Calculated properties

Within r²SCAN+U+rVV10, CrTi2O6 (space group P-31m) is found to have a magnetic moment per atom of 0.22 μB per atom. An interstitial Li atom (Li_{i}) in Cd2SnGeAs4 (space group I-4) was studied in the study of a defect (r²SCAN+rVV10, against HSE06's band edges), where its formation energy of the defect with the Fermi level at mid-gap, under growth conditions that favour it equals 0.27 eV and its interstitial E_f at EF = Eg/2 (elemental chemical potential) equals -1.03 eV. Within HSE06, CdGaBO4 (space group I-4) is found to have a calculated min. direct gap of 4.62 eV, a mass density of 5.19 g/cc and an energy relative to the most stable decomposition products of -6 meV atom⁻¹. Within G₀W₀@r²SCAN (with r²SCAN's spin-orbit coupling added), clinohedrite (CaZnSiO4·H2O) is found to have a calculated minimum direct band gap (G0W0+SOC) of 6.83 eV and a calculated difference between the direct and fundamental band gaps (G0W0+SOC) of 0.00 eV. Within r²SCAN+rVV10, the (001) La4Mg surface (space group I4/mmm) is found to have a work function Φ of 2.84 eV. Within r²SCAN, the (121) orthorhombic YVO3 surface is found to have an E_ads of intact H2O with the calculation's own functional of -1.22 eV. Within r²SCAN, Cd2Si2As3P (space group C2) is found to have a donor level depth EC − ED (hydrogenic model) of 9.2 meV, an effective Bohr radius of a hydrogenic donor of 58.2 Å and a static dielectric constant for point-charge screening of 13.4. Within r²SCAN, against HSE06's band edges, Lu on the Ge site (Lu_{Ge}) in germanium nitride (Ge3N4) (space group P31c) is found to have an acceptor ionization energy ΔEA from the valence band edge of 0.81 eV, a depth ΔE of the deepest defect level from the closer of Ec and Ev of 0.81 eV, a defect emission peak energy of 2.36 eV and a classical energy barrier to non-radiative capture at the defect of 2.25 eV. Within r²SCAN, Ca3Ga2Ge3 (space group Pnma) is found to have a mass density of 4.40 g/cc, an energy relative to the most stable decomposition products of 22 meV atom⁻¹, a cohesive energy of 3.58 eV per atom and a density of states at the Fermi energy of 0.04 per eV per atom. Within LDA, Nd4Mg3Co2 (space group P2/m) is found to have a bulk modulus of 50 GPa. Na2Y(CO3)F3 (space group Pbca) was studied in r²SCAN+rVV10, where its mean atomic volume equals 11.8 Å³ per atom. Within r²SCAN, the (102) ordered Mg0.25Zn0.75Se surface (space group I-42m) is found to have a valence band maximum below the vacuum level of 6.11 eV. Within r²SCAN, the (001) LiGd4Pd2Sb surface (space group I4/mcm) is found to have a specific surface energy of 0.93 J/m2. Within r²SCAN, Ac5SnTe4 (space group I4/m) is found to have a magnetic moment per atom of 0.00 μB per atom. chalcopyrite silver aluminum sulfide (space group I-42d) was studied in derived from HSE06, and from the study of doping limits (r²SCAN, against HSE06's band edges), where its energy span from the hole-doping limit to the electron-doping limit equals 2.04 eV. ZrTi4N (space group C2/c) (pH: 0) was studied in a Pourbaix diagram (r²SCAN, with tabulated energies of ions and oxides), where its Pourbaix decomposition energy at pH 0 and 0.3 V equals 4.39 eV per atom, its atomic fraction lost to dissolution or gas evolution at pH 0 and 0.3 V (excluding O and H) equals 83 % and its PBR based on oxygen-containing solid products (pH 0, 0.3 V) equals 0.4. Within r²SCAN, the (010) Ca2ScGaO5 surface (space group Ima2) (remark: may be polar) is found to have a specific surface energy of 2.35 J/m2. Within RPBE, the (10-11) SrAl2Si2 surface (space group P-3m1) is found to have an Ead of Cl using RPBE of -1.277 eV. ScInTe3 (space group Cmc2_1) was studied in the study of doping limits (r²SCAN+rVV10, against HSE06's band edges), where its upper limit of the Fermi level under n-type doping, measured down from the CBM equals 0.00 eV and its p-type dopability limit above the valence band edge equals -0.24 eV. Within G0W0 with the Wannier-Mott model (from r²SCAN), orthorhombic silicon diarsenide (remark: with the binding by the Wannier-Mott model) is found to have a G0W0-BSE energy of the first direct exciton of 1.79 eV. Within r²SCAN, Fe65Si63 (space group Pm-3m) (remark: the magnetic order is undecided) is found to have a magnetic moment per atom of 0.04 μB per atom. CaScBi (space group P4/nmm) was studied in r²SCAN, where its magnetic moment per atom equals 0.00 μB per atom. The (11-3) surface of CaLaMgTaO6 (space group Pc) was studied in r²SCAN, where its specific surface energy equals 1.41 J/m2. LuYO3 (space group P6_3/mmc) was studied in HSE06, where its calculated min. direct gap equals 4.81 eV and its calculated band gap including spin-orbit coupling equals 4.80 eV.